* GeO (germanium monoxide) (Cmc2_1), under 4 GPa: rev-vdW-DF2 theoretical band gap Eg 1.56 eV
* Mg2 S1 Te1 (R3m): PBEsol bulk elastic modulus 44 GPa
* Cl2 I1 Rb3 (P-6m2), lattice fixed to that of K3Cl2I: LDA theoretical minimum direct energy gap 3.455 eV
* Co1 Ni1 Ru1 (Cm), ε_biax = -1.2% in the (100) plane: SevenNet-0 (machine-learned potential) strain energy 1.884 meV atom⁻¹, average in-plane stress (σxx + σyy)/2 (tensile > 0) -2.139 GPa
* NaNO2 (Imm2), +0.8% uniaxial strain along [001]: BLYP+D3(BJ) lowest zone-centre optic mode frequency (negative when imaginary) 150.0 cm-1
* Ge1 Hf2 Sn1 (P3m1), lattice fixed to that of Pb2GeSn: PBE theoretical band gap Eg 0.00 eV
* Ga1 In1 Sb2 (P3m1): WC (remark: without LO-TO splitting) highest phonon wavenumber at q = 0 (without LO–TO splitting) 208 cm-1
* Nb1 S5 Ta1 (I4mm): SevenNet-l3i5 (machine-learned potential) (remark: doubtful: it relaxed to a cell whose proportions differ from the given one's by over 8%; without LO-TO splitting) highest phonon wavenumber at q = 0 (without LO–TO splitting) 476 cm-1
* LaH2 (Fm-3m), on the lattice of LuH2: PBEsol+SOC DOS within ~0.2 eV of EF 0.221 states/eV per atom, avg. Fermi velocity vF 7.200 10⁵ m/s
* Au1 In1 Sn3 (Cc), ε_biax = +1% in the (100) plane: LDA DOS within ~0.2 eV of EF 0.449 states/eV per atom
* Si4 Ta1 Ti1 (Amm2): PET-OMAD-S (machine-learned potential) average volume per atom 14.2 Å3/atom
* Fe1 Ni4 Pd2 Pt1 (P4mm): EAM (force field) lowest zone-centre optic mode frequency (negative when imaginary) 105.9 cm-1
* Ag3 Cu3 Sn2 (R3m): RPBE DOS within ~0.2 eV of EF 0.236 states/eV per atom
* TaNbB2 (Amm2), +1.5% shear strain between [001] and [100]: PBEsol DOS within ~0.2 eV of EF 0.222 states/eV per atom, avg. Fermi velocity vF 6.087 10⁵ m/s, strain energy 1.645 meV atom⁻¹, shear stress σs 3.158 GPa
* PdH (palladium hydride) (Fm-3m): WC average volume per atom 8.5 Å3/atom [observed: volume = 8.52 Å³/atom (diffraction)]
* Co1 Ge1 Ni3 Si3 (Pm): MACE-MPA-0 (machine-learned potential) formation energy from the elements -0.46 eV/atom